DFT results

Task: estimate the DFT (PBEsol) result for Ca2TeCl2 in P-3m1 (constrained to the Sr2TeCl2 lattice) (remark: without LO-TO splitting).
Answer: highest zone-center phonon frequency 194 cm⁻¹

Q: What does DFT (r2SCAN) give for Cu2Bi2O2SSe in P4mm?
A: The computed smallest direct gap is 0.822 eV.
As measured, BiCuOS0.5Se0.5 (alloy, P4/nmm) has a band gap of 0.89 eV (infrared diffuse reflectance).

Task: estimate the MACE-MPA-0 (machine-learned potential) result for ScInBiO2 in I4mm (+2.4% biaxial strain in the (001) plane, other dimensions held).
Answer: energy relative to the unstrained cell 11.07 meV/atom and mean in-plane stress, positive in tension 3.701 GPa

Task: estimate the HSEsol result for Ta2PtPd in Cmmm.
Answer: bulk modulus 263 GPa

Q: What does DFT (PBEsol) give for Nb2InB2 in Cmmm?
A: The longitudinal speed of sound in a polycrystal is 5.827 km/s, the transverse speed of sound in a polycrystal is 3.201 km/s and the elastic Debye temperature is 446.3 K.

Task: estimate the PBEsol+SOC result for C40 vanadium disilicide in P6422.
Answer: density of states within about 0.2 eV of the Fermi level 0.583 states/eV per atom

Task: estimate the hybrid DFT (HSE06) result for CaPt3Cu2 in P6/mmm.
Answer: shear modulus (Hill average) 68.13 GPa, Young's modulus (Hill average) 176.7 GPa, elastic constant C11 251.3 GPa, elastic constant C12 102.1 GPa, elastic constant C13 83.65 GPa and elastic constant C33 263.3 GPa

Q: What does PET-MAD-S 1.6 (machine-learned potential) give for Zn2Sn2P3As in C2?
A: The shear modulus (Hill average) is 37.28 GPa, the Young's modulus (Hill average) is 93.69 GPa, the Poisson's ratio (Hill average) is 0.256, the longitudinal speed of sound in a polycrystal is 4.882 km/s, the transverse speed of sound in a polycrystal is 2.794 km/s and the elastic Debye temperature is 323.6 K.

Task: estimate the DFT (r2SCAN) result for GaAlN2 in P4/mmm (-1.5% uniaxial strain along [100]).
Answer: lattice constant c 4.171 Å, density 5.906 g/cm³, mean distance to the nearest neighbour 2.050 Å, shortest distance from Ga to its first shell of neighbours 2.050 Å, longest distance from Ga to its first shell of neighbours 2.085 Å and mean transverse strain 0.290 %

Task: estimate the DFT (PBEsol) result for ZnV2N4 in Fd-3m.
Answer: formation energy -0.56 eV per atom

Task: estimate the DFT (PBEsol) result for Au2Sn in I4/mmm.
Answer: computed band gap 0.00 eV

Task: estimate the hybrid DFT (HSE06) result for TaMo5 in Cmmm (+2% biaxial strain in (001), no Poisson relaxation) (remark: without LO-TO splitting).
Answer: highest zone-center phonon frequency 275 cm⁻¹

Q: What does r²SCAN+rVV10 give for SnGe3Se3Te in Pm (biaxial ε_∥ = -0.8%, (001) plane)?
A: The lowest optical phonon at the zone centre (negative if imaginary) is 33.10 cm⁻¹.

Task: estimate the PET-MAD-S 1.6 (machine-learned potential) result for Zr2In2N in R-3m.
Answer: shear modulus (Hill average) 48.69 GPa, Young's modulus (Hill average) 124.2 GPa, elastic constant C11 163.3 GPa, elastic constant C12 42.91 GPa, elastic constant C13 54.21 GPa and elastic constant C33 206.6 GPa

Q: What does HSEsol give for TiV3NiZn in I4/mmm?
A: The density of states within about 0.4 eV of the Fermi level is 0.596 states/eV per atom.

Q: What does DFT (PBEsol) give for HfTi3CN in Amm2?
A: The density of states within about 0.2 eV of the Fermi level is 0.562 states/eV per atom, the shear modulus (Hill average) is 121.5 GPa, the Young's modulus (Hill average) is 304.1 GPa, the Poisson's ratio (Hill average) is 0.251, the longitudinal speed of sound in a polycrystal is 7.077 km/s and the transverse speed of sound in a polycrystal is 4.080 km/s.